Calculated properties

Compound & Symmetry & experiment & Method & Result \\
\hline
Na$_{3}$VO$_{3}$Se & R3c & - & r²SCAN & calculated band gap E$_{g}$ 3.2 eV \\
MnBr2 & P-3m1 & - & r2SCAN+rVV10 & net spin moment 0.0 μB per atom \\
Li$_{5}$Mn$_{3}$F$_{12}$ & P$\bar{1}$ & - & r2SCAN+U & net spin moment 0.0 μB per atom \\
CuAu-ordered CuAlSe$_{2}$ & - & CuAlSe2 (I-42d): band gap = 2.65 eV; CuAlSe2 (chalcopyrite, I-42d): density = 4.7 g/cm³ & HSE & calculated minimum direct energy gap 1.90 eV; D$_{calc}$ 4.72 g/cc; formation energy ΔE$_{cp}$ relative to the most competing phases 15 meV/atom \\
CaHf$_{3}$S$_{6}$F$_{2}$ & R$\bar{3}$m & - & r2SCAN+rVV10 & V/N 21 Å^3/atom \\
Mn$_{2}$OsPt & I4/mmm & - & GGA-PBE & net spin moment 0.0 μB per atom \\
KTiF$_{4}$ & P4/mmm & - & GGA-PBEsol & V/N 16 Å^3/atom \\
LiLa(CN$_{2}$)$_{2}$ & P2$_{1}$/m & - & r²SCAN & D$_{calc}$ 3.67 g/cc; formation energy ΔE$_{cp}$ relative to the most competing phases -4 meV/atom; E$_{coh}$ 5.86 eV/atom \\
FeSbO4 & P-421m & - & r2SCAN+U & maximum local moment m$_{max}$ 4.01 μ_B; saturation magnetic polarisation J$_{s}$ 0.00 T; ferromagnetic stabilization energy relative to the lowest competing magnetic order -87 meV per magnetic atom \\
Cs2Sn5Br12 & Cmmm & - & r2SCAN+rVV10 & Sn s-orbital contribution to the top of the valence band 33 % \\
KSr$_{2}$Tl & Fm$\bar{3}$m & - & HSE06 with spin-orbit coupling & E$_{g}$ (HSE06+SOC) 0.00 eV \\
TaTeI & R3m & - & r²SCAN & D$_{calc}$ 8.35 g/cc; formation energy ΔE$_{cp}$ relative to the most competing phases 119 meV/atom; E$_{coh}$ 4.20 eV/atom \\